| Formula | Symmetry | Case | Functional | Remark | Result | measured |
|---|---|---|---|---|---|---|
| orthorhombic Hf3TiN4 | Pmm2, #25 | - | rev-vdW-DF2 | doubtful: it includes the strain energy of another functional's geometry | ΔEf -2.02 eV/atom | - |
| monoclinic InGaY4N6 | Cm, #8 | - | HISS | - | calculated smallest valence-to-conduction band gap at the same k-point 2.658 eV | - |
| K2AlInO4 | P2/m | - | HSE06 hybrid DFT | - | calculated band gap 4.40 eV | - |
| tetragonal TlInCd2F4Cl2 | I4mm, #107 | - | DFT-LDA | - | volume 19.5 Å^3/atom | - |
| half-Heusler ZrPtSn | - | uniaxial strain ε = +1.5% along [001] | BEEF-vdW | - | volume 22.3 Å^3/atom | - |
| monoclinic RbSiH2 | C2, #5 | +2% (100) biaxial strain, out-of-plane dimension fixed | r2SCAN meta-GGA | without LO-TO splitting | highest phonon wavenumber at q = 0 (without LO–TO splitting) 1930 1/cm | - |
| tetragonal Mg4AuCu3 | P4/mmm, #123 | - | r2SCAN meta-GGA | - | theoretical density 6.382 g/cc; average nearest-neighbor distance ⟨dNN⟩ 2.725 angstrom; a 4.430 angstrom; cell length c 6.427 angstrom; ⟨d⟩ from the Au site to its 8 NNs 2.760 angstrom | - |
| Ba2BiSbO5 | P21 | - | r2SCAN meta-GGA | - | frequency of the highest optical mode at Γ in the computed cell 650.5 1/cm; mixing enthalpy with respect to P21/c Ba2Bi2O5 and P21/c Ba2Sb2O5 -8.198 meV per atom | - |
| orthorhombic PbYAgS2Se | Cmcm, #63 | at the lattice parameters of BaYAgS2Se | HSE06 hybrid DFT | - | frequency of the lowest Γ-point optical mode (negative values denote imaginary frequencies) -62.67 1/cm | - |
| tetragonal AgBiF4 | I4_1/amd, #141 | +2.4% (001) biaxial strain, out-of-plane dimension fixed | r2SCAN+SOC | - | calculated band gap 2.87 eV | - |
| orthorhombic SrO4Cl2 | Ccce, #68 | - | HSE06+BSE | - | Eb (lowest direct exciton) 2.542 eV | - |
| W4C3 | I4/mmm | - | DFT (PBEsol) | - | elastic modulus C33 796.2 GPa; elastic modulus C44 162.2 GPa; VRH Poisson's ratio 0.252; polycrystalline P-wave velocity 6.328 km/s; polycrystalline shear wave velocity 3.645 km/s; Debye temperature from elastic constants 539.2 K | - |
| rhombohedral HgGa4P4Te | R3m, #160 | ε_biax = -1.2% in the (0001) plane | DFT-LDA | - | average DOS within approximately ±0.2 eV of the Fermi level 0.118 states/eV per atom; strain energy Es 2.901 meV per atom; mean in-plane stress σ∥ (positive = tensile) -1.661 GPa | - |
| hexagonal Cs2Zn2AsSb | P-6m2, #187 | - | GAM | without LO-TO splitting | highest phonon wavenumber at q = 0 (without LO–TO splitting) 176 1/cm | - |
| orthorhombic Zr2CSi | Pmn2_1, #31 | - | PET-OMat-S (machine-learned potential) | doubtful: it relaxed to a cell whose proportions differ from the given one's by over 8% | frequency of the lowest Γ-point optical mode (negative values denote imaginary frequencies) 100.0 1/cm | - |
| hexagonal osmium monoboride | - | - | TM | - | average DOS within approximately ±0.2 eV of the Fermi level 0.258 states/eV per atom; ⟨vF⟩ 7.499 10⁵ m/s | - |
| cubic CuAl | Pm-3m, #221 | ε_biax = +0.8% in the (001) plane | HISS | - | calculated band gap 0.00 eV | unstrained CuAl (body-centered orthorhombic): band gap = 0 eV (metallic, no gap) |
| CsTlInNbTe4 | I222 | - | DFT (PBEsol) | without LO-TO splitting | highest phonon wavenumber at q = 0 (without LO–TO splitting) 269 1/cm | - |
| rhombohedral CdGeIn4O8 | R3m, #160 | - | HSE06 hybrid DFT | - | calculated band gap 1.03 eV | - |
| cubic ScPdCuSn | F-43m, #216 | - | TM | - | volume 16.6 Å^3/atom | - |
| monoclinic Sr2Sb2O2S3 | C2/m, #12 | +2.4% (001) biaxial strain, out-of-plane dimension fixed | DFT (PBEsol) | - | calculated band gap 0.98 eV | unstrained Sr2Sb2O2S3 (P21/c): band gap = 2.44 eV (powder, diffuse reflectance) |
| monoclinic Ag2Sc2SSe3 | C2, #5 | - | PET-OMat-S (machine-learned potential) | - | volume 27.2 Å^3/atom | - |
| InB5P6 | R3 | - | SCAN | - | hole conductivity effective mass (directional harmonic mean) 0.352 m0 | - |
| trigonal AuIn2SnBi | P3m1, #156 | - | MACE-MPA-0 (machine-learned potential) | - | VRH shear modulus G 10.74 GPa; modulus of elasticity (Hill average) 29.79 GPa; elastic modulus C11 54.65 GPa; elastic modulus C12 37.20 GPa; elastic modulus C13 37.64 GPa; elastic modulus C33 58.53 GPa | - |